First-principles data

- In3AsSe2Br2 [Imm2]: r2SCAN+rVV10, averaged at 300 K average effective mass of holes 0.70 m0
- monoclinic Bi3SICl2 [No. 12]: r2SCAN+rVV10 total magnetic moment per atom 0.00 Bohr magnetons per atom
- orthorhombic Ac2Ge2O7 [No. 36]: r²SCAN V/N 13.2 Å³/atom
- orthorhombic TeO2 [No. 19]: r2SCAN+rVV10 V/N 14.5 Å³/atom; vs observed: volume 15.23 Å³/atom (diffraction)
- rhombohedral AgMgCl3 [No. 148]: HSE theoretical band gap E_g 4.66 eV
- tetragonal BaHoFe2O5 [No. 123]: GGA-PBEsol D_calc 7.49 g/cc, density of states at the Fermi level 0.73 per eV per atom
- orthorhombic ScTi2N2 [No. 71]: r²SCAN Drude plasma frequency calculated with r2SCAN 3.98 eV, ρ(300 K) for 8 nm × 8 nm wire from r2SCAN 35.7 μΩ·cm, phonon contribution to the resistivity at 77 K (Ziman formula, r2SCAN meta-GGA) 1.37 μΩ·cm, temperature coefficient of the phonon-limited resistivity at 300 K in r2SCAN 0.473 % per K, τ_Drude (300 K, r2SCAN) 11.6 fs, resistivity anisotropy ρ_max/ρ_min 1.35
- monoclinic Bi2ClF5 [No. 8]: vdW-DF-cx V/N 16.4 Å³/atom